Computed values

| Compound | Space group | System | measured | Method | Remark | Result |
|---|---|---|---|---|---|---|
| hexagonal Mn3Ge | P63/mmc | - | ordered moment = 2.2 μB (hexagonal, breathing kagome, for Mn, 10 K, polarized neutron diffraction) | PBE | - | μ_spin(Mn) 1.88 μ_B |
| C15 NbCr2 | - | - | shear modulus = 79.6 GPa (experiment quoted from Chu et al. 1995), Young's modulus = 214.8 GPa (experiment quoted from Thoma et al. 1997), Poisson's ratio = 0.32 (experiment quoted from Thoma et al. 1997) | AM05 | - | G_iso 68.6 GPa; polycrystalline Young's modulus E 188 GPa; polycrystalline Poisson's ratio ν 0.373; elastic constant C11 329 GPa; elastic constant C12 206 GPa; elastic constant C13 206 GPa |
| InVO4 | Cmcm | - | volume = 13.53 Å³/atom (diffraction) | PBEsol | - | cell volume per atom 13.6 A^3/atom |
| orthorhombic SiSe2 | Ibam | on the r2SCAN+rVV10 structure | SiSe2 (phase not stated): band gap = 2.4 eV | QSGW with the vertex | - | calculated VBM–CBM gap 3.59 eV |
| Cr3Si-type Mo3Al | - | - | - | PBEsol | - | cell volume per atom 14.9 A^3/atom |
| rock salt SrO | - | structure from r2SCAN relaxation | formation enthalpy = -592 kJ/mol (NaCl type, 298 K) | RPA | - | formation energy from the elements -3.03 eV atom⁻¹ |
| orthorhombic TlPbI3 (thallium lead iodide) | #63 | - | - | PBE+D3 | D3 may have made this false | formation energy from the elements -0.64 eV atom⁻¹ |
| corundum-type Rh2O3 | - | - | band gap = 1.4 eV (I) | HSE06 | - | calculated VBM–CBM gap 2.55 eV |
| alpha-BeCl2 | #72 | - | - | revTPSS | it relaxed far from the starting structure | calculated Eg^dir 6.70 eV |
| β-Bi2Mo2O9 | - | - | - | PBE+U | the highest of several in any direction | long-wavelength LO phonon frequency ωLO 901 cm⁻¹ |
| scheelite SrWO4 | #88 | - | static permittivity = 8.1 (scheelite, ceramic, microwave frequency) | r²SCAN | - | static dielectric constant 8.7 |
| alpha-NiS | - | - | volume = 13.60 Å³/atom (diffraction) | PBEsol | - | cell volume per atom 12.7 A^3/atom |
| orthorhombic Sr2(VO)3(SeO3)5 | #62 | - | - | BLYP | - | calculated Eg^dir 1.27 eV |
| cementite (Fe3C) | - | - | - | r2SCAN0 | - | μ_spin(Fe) 3.26 μ_B |
| rhombohedral CdCl2 (cadmium chloride) | #166 | - | - | r2SCAN0 | the highest polar mode's | zone-centre transverse optical phonon frequency 209 cm⁻¹ |
| orthorhombic Ni2Si | - | - | Young's modulus = 160.88 GPa | LAK | - | G_iso 64.8 GPa; polycrystalline Young's modulus E 174 GPa; polycrystalline Poisson's ratio ν 0.346; elastic constant C11 184 GPa; elastic constant C12 154 GPa; elastic constant C13 152 GPa |
| hexagonal ZnS | - | structure from r2SCAN relaxation | band gap = 3.91 eV (2H, 2 K, gap at Gamma) | r2SCAN with independent particles and HSE06's gap, where absorption reaches 1 per μm | - | calculated optical gap 3.49 eV |
| NaCrSi2O6 | C2/c | - | ordered moment = 2.3 μB (for Cr) | r2SCAN+rVV10 | - | μ_spin(Cr) 2.39 μ_B |
| K2SO4 | Pnma | - | shear modulus = 17.4 GPa, Young's modulus = 44.1 GPa, Poisson's ratio = 0.27 | r2SCAN+D4 | - | G_iso 19.9 GPa; polycrystalline Young's modulus E 50.5 GPa; polycrystalline Poisson's ratio ν 0.269; elastic constant C11 67.7 GPa; elastic constant C12 24.6 GPa; elastic constant C13 23.1 GPa |
| rock salt CoO | - | - | zone-centre LO phonon = 520 cm⁻¹ (rock-salt, neutron scattering) | optB86b-vdW | the same as without the splitting, since it is a metal in optB86b-vdW | maximum phonon frequency at Γ with the non-analytical term correction 377 cm⁻¹ |
| orthorhombic CsOH | #36 | - | - | HSE06 | - | lattice parameter a 4.406 Å; unit-cell edge length b 11.723 Å; cell parameter along the c axis 4.496 Å |
| Gd5Si3 | P63/mcm | - | volume = 25.19 Å³/atom (diffraction) | vdW-DF3-opt2 | - | cell volume per atom 25.0 A^3/atom |
| Al2W3O12 | Pbcn | - | - | rev-vdW-DF2 | - | formation energy from the elements -2.52 eV atom⁻¹ |
| zinc blende GaAs | - | - | volume = 22.59 Å³/atom (diffraction) | HSE06+D3 | - | cell volume per atom 22.1 A^3/atom |